Calculated properties

rock-salt BaO (Fm$\bar{3}$m, cubic) / rSCAN / volume 22 Å^3/atom
cadmium tungsten molybdenum oxide (Cd$_2$WMoO$_8$) (P2, monoclinic), under uniaxial strain of -1.2% in the [001] direction / DFT (PBE) (remark: doubtful) / m$_h$* (harmonic average over directions) 1.181 m0
ZrSiO$_4$ (Cmmm, orthorhombic) / PBE+U / volume 11 Å^3/atom [experiment: ZrSiO4 (I41/amd): volume = 10.88 Å³/atom (diffraction)]
YInTe$_2$Cl$_2$, 2D form, biaxially strained in plane by +1.2% / GLLB-SC / computed E$_{gap}$ 3.2 eV
intermetallic MnRh$_2$Cu$_2$ (P4/mmm, tetragonal) / DFT (PBE) / computed gap between occupied and unoccupied bands at the sampled k-points (may overestimate the band gap, reported as 0 below 0.1 eV) 0.00 eV
zinc gallium silicide (Zn$_2$GaSi) (Fm$\bar{3}$m, cubic), external pressure of 8 GPa / DFT (PBEsol) (remark: doubtful: the k-mesh, or the interpolation on it, may be too coarse) / near-Fermi-level density of states (DOS, window half-width ≈ 0.2 eV) 0.411 states/eV per atom / Fermi-surface average of v$_F$ 11.30 10⁵ m/s
indium gallium antimonide (In$_5$GaSb$_6$) (Pm, monoclinic), under uniaxial strain of +2.4% in the [010] direction / DFT (PBEsol) / a-axis length 7.810 Å / b-axis length 4.694 Å / unit cell dimension c 11.12 Å / D$_{calc}$ 5.597 g cm⁻³ / ⟨d$_{NN}$⟩ 2.771 Å / minimum first-shell coordination distance d$_{min}$ of In 2.803 Å
CoCu (C2/m) / EAM (force field) / compression modulus 140 GPa
cubic perovskite CsGeBr$_3$ / DFT (PBE) / electron effective mass m* 0.14 m0
Mo$_4$SSe$_5$Te$_2$ (P3m1, trigonal), biaxial ε$_∥$ = +1.6%, (0001) plane / PET-OMat-S+D3(BJ) (machine-learned potential) / energy relative to the unstrained structure 6.623 meV per atom / direction-averaged in-plane stress σ$_{ip}$ (positive for tension) 3.175 GPa
intermetallic PdAgSn$_2$Al$_2$ (P$\bar{6}$m2, hexagonal) / PET-OMat-S (machine-learned potential) (remark: without LO-TO splitting) / highest Γ-point phonon frequency 264 1/cm
Cd3HgSTe3 (Pm), +1% biaxial strain in the (100) plane / r2SCAN meta-GGA / energy relative to the unstrained structure 1.372 meV per atom / direction-averaged in-plane stress σ$_{ip}$ (positive for tension) 0.713 GPa
LiO$_4$I, 2D form / PBE+D3(BJ) / ionization energy 8.5 eV
cobalt rhenium oxide (Co$_2$Re$_2$O$_7$) (R$\bar{3}$m, rhombohedral) / PBE+U / magnetic moment per atom 0.1 μ_B/atom
potassium lanthanum titanium oxide (KLaTi$_2$O$_6$) (P4/mmm, tetragonal) / DFT (PBEsol) / volume 12 Å^3/atom
titanium silicide (TiSi$_2$) (Fm$\bar{3}$m, cubic) / vdW-DF-cx / computed E$_{gap}$ 0.0 eV [experiment: TiSi2 (ε): band gap = 0 eV (metallic, no gap)]
PbSeO$_3$, 2D form / GLLB-SC / computed E$_g$^dir 6.344 eV
silver aluminum telluride (AgAlTe$_2$) (R$\bar{3}$m, rhombohedral) / DFT (PBE) / D$_{calc}$ 6.465 g cm⁻³ / ⟨d$_{NN}$⟩ 2.889 Å / a-axis length 4.092 Å / unit cell dimension c 20.72 Å / mean distance d$_{avg}$ of the 6 nearest atoms from the Ag site 3.008 Å
intermetallic PtAu (P$\bar{6}$m2, hexagonal) / DFT (PBEsol) / Fermi-surface average of v$_F$ 7.292 10⁵ m/s / structural energy difference relative to the Pm form -7.89 meV per atom
Mg3F2Br4 (I4/mmm) / DFT (PBEsol) / electron effective mass m* 0.38 m0
SiGe3O8 (Immm), at 6 GPa / PET-OMat-S (machine-learned potential) / volume 9 Å^3/atom
intermetallic CoNi$_2$Cu$_2$ (R3m, rhombohedral) / PET-OMat-S (machine-learned potential) / ΔH$_f$ 0.0 eV/atom
HT-lithium cobalt oxide, -1.5% (11$\bar{2}$0) biaxial strain / DFT (PBEsol) (remark: without LO-TO splitting) / highest Γ-point phonon frequency 599 1/cm [experiment: unstrained LiCoO2 (rhombohedral layered, R-3m): highest zone-centre phonon = 595 cm⁻¹ (Raman spectroscopy)]
GaP (P-6m2) / DFT-LDA / ΔH$_f$ 0.1 eV/atom [experiment: GaP (F-43m): formation enthalpy = -101 kJ/mol]